DFT results

With B3LYP, we obtain for chalcopyrite AgAlS2 [I-42d] (on the r2SCAN structure) a calculated minimum direct band gap of 3.52 eV. Measurements on it find a band gap of 3.13 eV (single crystal, room-temperature gap).

With LDA, we obtain for rock-salt cadmium oxide (remark: without LO-TO splitting) an ω_max(Γ) of 269 cm-1. Experimentally, it has a highest zone-centre phonon of 262 cm⁻¹ (rocksalt, infrared measurements).

With vdW-DF2, we obtain for L12 FePd3 [Pm-3m] a cell length a of 4.015 Å. Experiment gives it a = 3.853 Å (AuCu3 type, partially ordered, 9% Pd on Fe sites, X-ray powder diffraction).

Calculations on Mg2Si [Fm-3m] with LDA yield a C33 of 124 GPa, a C44 of 49.2 GPa and a C66 of 49.2 GPa. Measurements on it find a C44 of 46.4 GPa.

Calculations on chalcopyrite copper gallium diselenide (on the r2SCAN structure) with CAM-B3LYP yield a calculated band gap of 3.8 eV. Experiment gives it a band gap of 1.68 eV (chalcopyrite).

With r2SCAN+rVV10, we obtain for beta-NaFeO2-type lithium thiogallate an energy of cohesion of 3.89 eV/atom.

With HSE06, we obtain for ScAg2 [I4/mmm] a cell length a of 3.545 Å and a c lattice constant of 8.983 Å. When it is measured, a = 3.519, c = 8.992 Å (MoSi2 type).

Calculations on chalcopyrite copper gallium telluride (on the r2SCAN+rVV10 structure) with HISS yield a calculated band gap of 1.8 eV. Experiment gives it a band gap of 1.24 eV (at about 300 K).

Calculations on neodymium scandate (NdScO₃) [Pnma] with HSE06+D3 yield an electronic contribution to the dielectric constant of 4.25.

Calculations on defect chalcopyrite mercury gallium selenide with PBE+D3 yield an E_f of -0.5 eV/atom.

With PBEsol, at 300 K with vibrations, on the crystal relaxed again in that, we obtain for C15 ZrFe₂ [Fd3̄m] a V/N of 14 Å^3/atom. In experiments on ZrFe2 (Fd-3m), the volume is 14.83 Å³/atom (diffraction).

With HSE06, we obtain for ScSI [Pmmn] a V/N of 33 Å^3/atom.

With B3LYP, we obtain for Ti₂AlC MAX phase [P6₃/mmc] a net spin moment of 0.1 μB per atom.

With HSEsol, we obtain for NaSc(SeO₃)₂ [Pnma] a calculated band gap of 5.3 eV. As measured, it has an optical gap of 5.5 eV (298 K, UV-vis diffuse reflectance).

With r2SCANh, we obtain for cubic indium arsenide [F4̄3m] a C33 of 87.7 GPa, a C44 of 40.0 GPa and a C66 of 40.0 GPa. When it is measured, the C44 is 39.59 GPa (zincblende, 298 K, n-type, ultrasound).

Calculations on CsGeI3 [R3m] with revTPSS yield a cell length a of 8.421 Å and a c lattice constant of 10.685 Å. Experiment gives it a = 8.358, c = 10.61 Å (293 K, diffraction).

With HSE06, we obtain for (NH₄)₆Sb₄(SO₄)₃F₁₂ [P3] (remark: it relaxed far from the starting structure) a V/N of 11 Å^3/atom.

With r2SCAN0, we obtain for β-GaS [P63/mmc] an E_f of -0.8 eV/atom. In the lab, GaS (P63/mmc) shows a formation enthalpy of -209.3 kJ/mol, or -1.085 eV/atom (298 K).

With G0W0 and the Wannier-Mott model, for the lowest exciton, which may be dark or indirect, we obtain for rock-salt tin telluride (on the r2SCAN structure) (remark: with the binding by the Wannier–Mott model) a calculated E_g (optical) of 0.27 eV. As measured, it has a band gap of 0.18 eV (rock salt).

With revPBE, we obtain for barium pentatitanate (BaTi₅O₁₁) [P2₁/c] (remark: of the electrons alone, at long wavelengths) a refractive index of 2.40 and a birefringence magnitude of 0.0605.

Calculations on LiCrGe₂O₆ [P2₁/c] with PBE+D3 yield a calculated minimum direct band gap of 1.85 eV.

With HSEsol, we obtain for C15 ZrMo2 [Fd-3m] a V/N of 18 Å^3/atom. Experimentally, it has a volume of 18.20 Å³/atom (diffraction).

Calculations on SrIn₂As₂ [P6₃/mmc] with vdW-DF-cx yield a C33 of 87.6 GPa, a C44 of 27.3 GPa and a C66 of 31.5 GPa.

With LAK, we obtain for pyrochlore Y2Ti2O7 [Fd-3m] an isotropic shear modulus of 109 GPa, a polycrystalline elastic modulus E of 276 GPa, a ν (polycrystalline) of 0.269, a C11 of 357 GPa, a C12 of 120 GPa and a C13 of 120 GPa. Experimentally, Y2Ti2O7 (Fd-3m) has a C11 of 329.5 GPa (single crystal, resonant ultrasound spectroscopy).

With HSEsol, we obtain for BaHo₂ZnO₅ [Pnma] an E_f of -3.1 eV/atom.

With BLYP, we obtain for copper metaborate (CuB₂O₄) [I4̄2d] an E_f of -2.0 eV/atom.

Calculations on Na₂Ga₂GeS₆ [Fdd2] with HSEsol yield an E_f of -0.9 eV/atom.

With AM05, under hydrostatic pressure, we obtain for TbPO4 [I41/amd] a bulk modulus of 137 GPa.

Calculations on smithsonite (ZnCO3) [R-3c] with vdW-DF-cx yield a V/N of 9 Å^3/atom. In experiments on it, the volume is 9.39 Å³/atom (diffraction).

Calculations on Hf3Si2 [P4/mbm] with optB88-vdW yield a V/N of 18 Å^3/atom.

With vdW-DF-cx, we obtain for molybdenum borocarbide (Mo₂BC) [Cmcm] a V/N of 10 Å^3/atom.

Calculations on Nb2AlC MAX phase [P63/mmc] with B3LYP yield an isotropic shear modulus of 115 GPa, a polycrystalline elastic modulus E of 279 GPa, a ν (polycrystalline) of 0.214, a C11 of 298 GPa, a C12 of 77.0 GPa and a C13 of 106 GPa. Experiment gives it a shear modulus of 117 GPa (polycrystal, ultrasonic speeds of sound), a Young's modulus of 286 GPa (polycrystal, ultrasonic speeds of sound) and a Poisson's ratio of 0.21.